DFT results

Within DFT-r2SCAN, rock-salt lutetium monosulfide is found to have a cell volume per atom of 19.3 Å3/atom. Experiment gives it a volume of 18.85 Å³/atom (diffraction).
Within r²SCAN+rVV10, Cs<sub>8</sub>Fe<sub>2</sub>O<sub>3</sub>Se<sub>4</sub> (P-3m1, No. 164) is found to have a ΔE<sub>f</sub> of -1.45 eV atom⁻¹.
Within DFT-PBE, TaMnB (P-62m, No. 189) is found to have a G of 197 GPa and a Young's modulus E of 481 GPa.
SmGaSb<sub>2</sub> (C222<sub>1</sub>, No. 20) was studied in DFT-r2SCAN, where its cell volume per atom equals 26.2 Å3/atom. In the lab, SmGaSb2 (C2221) shows a volume of 25.77 Å³/atom (295 K, diffraction).